According to vdW-DF3-opt2, lacunar spinel V4AlS8 (F-43m, #216) has a μ_spin(V) of 0.17 Bohr magnetons. According to r2SCANh, LiI (Fm-3m) has a bulk modulus B0 of 21 GPa. In the lab, it shows a bulk modulus of 18.8 GPa (NaCl type). At the HSE06 level, γ'-MoBi2O6 shows a high-frequency dielectric constant of 4.59. According to r²SCAN, Nb2CAs MAX phase (P63/mmc, #194) has a cohesive energy E_coh of 6.59 eV per atom. At the an optimally tuned hybrid level, Ba3Dy2P4S16 (Pbcn) (on the r2SCAN structure) (remark: 4f levels left out) shows a calculated band gap Eg of 4.24 eV. According to PBE, cubic Laves phase Ir2Ho has a formation energy per atom of -0.82 eV per atom. According to BEEF-vdW, m-gallium(II) telluride has an a of 18.738 angstrom, a lattice parameter b of 4.184 angstrom, a length of lattice vector c of 11.033 angstrom and a crystallographic angle β of 107.62 °. In experiments on GaTe (C2/m), a = 17.404, b = 4.077, c = 10.456 Å (on the paper's own axes). At the r²SCAN level, lanthanum copper oxytelluride (P4/nmm, #129) shows a cohesive energy E_coh of 5.32 eV per atom. At the PBE level, cubic Laves phase Al2Lu shows a volume of 19.4 Å³ per atom. At the r2SCAN+rVV10 level, manganese(II) orthosilicate (Pnma, #62) shows a G (polycrystalline average) of 51.9 GPa, a Young's modulus (isotropic average) of 138 GPa, an isotropic transverse contraction ratio of 0.329, a C11 of 165 GPa, a C12 of 98.0 GPa and a C13 of 91.9 GPa. When it is measured, the shear modulus is 54 GPa (olivine, single crystal, 298 K, isotropic average) and the Poisson's ratio is 0.314 (olivine, single crystal, 298 K, Hill average of single-crystal constants, resonance). According to RPBE, reedmergnerite (NaSi3BO8) has a formation energy per atom of -2.48 eV per atom. According to PBE0, cubic rubidium tetrahydroborate (F-43m, #216) has a C33 of 28.6 GPa, a C44 of 5.6 GPa and a C66 of 5.6 GPa. According to G0W0@r2SCAN, plus r2SCAN's shift by spin-orbit coupling, Mo3Zn2O8 (P63mc, #186) (on the r2SCAN+U structure) has a calculated band gap Eg of 2.90 eV. Measurements on it find a band gap of 1.55 eV (single crystal, photoelectrochemical photocurrent spectrum). According to vdW-DF3-opt2, tetragonal potassium dioxide has a volume of 16.3 Å³ per atom. In the lab, it shows a volume of 18.16 Å³/atom (diffraction). According to PBE+D3, orthorhombic I (Cmce) (remark: of the electrons alone, at long wavelengths) has an index of refraction of 3.89 and a birefringence of 3.45. In experiments on I (Cmce), the refractive index is 3.34 (at 1800 nm). At the r2SCAN with independent particles and HSE06's gap, at long wavelengths level, cubic scandia (Ia-3, #206) (on the r2SCAN structure) shows an index of refraction of 1.98 and a birefringence of 0.000. Measurements on it find a refractive index of 1.96 (polycrystal, at 1060 nm). At the HSE06+D3 level, Fe2P-type palladium silicide shows an a of 6.371 angstrom and a length of lattice vector c of 3.426 angstrom. When Pd2Si (P-62m) is measured, a = 6.48, c = 3.42 Å (C22). According to PBE+D3, rubidium tetrachlorocuprate (Cmce, #64) has an a of 15.640 angstrom, a lattice parameter b of 7.091 angstrom and a length of lattice vector c of 7.091 angstrom. In experiments on it, a = 15.54 Å (295 K, neutron powder diffraction, on the paper's own axes). At the BLYP level, tetragonal cerium dicarbide shows a μ_spin(Ce) of 0.56 Bohr magnetons. As measured, it has an ordered moment of 1.74 μB (tetragonal, for Ce, 4.2 K). According to OFR2, B20 AlPt has an a of 4.867 angstrom. In the lab, AlPt (P213) shows a = 4.863 Å (FeSi type, powder XRD with LaB6 standard). At the r2SCAN0 level, KIO4 (I41/a) shows a volume of 16.9 Å³ per atom. In the lab, it shows a volume of 17.49 Å³/atom (diffraction). According to r2SCAN, corrected for spin-orbit coupling, calcium tungsten oxide (I41/a, #88) has a formation energy per atom of -2.87 eV per atom. In the lab, it shows a formation enthalpy of -387 kcal/mol (298 K). At the PBE0 level, tetragonal sodium thiophosphate (remark: the highest of several in any direction) shows a νLO(Γ) of 581 cm^-1. According to optB86b-vdW, L12 Rh3Zr has a bulk modulus B0 of 228 GPa.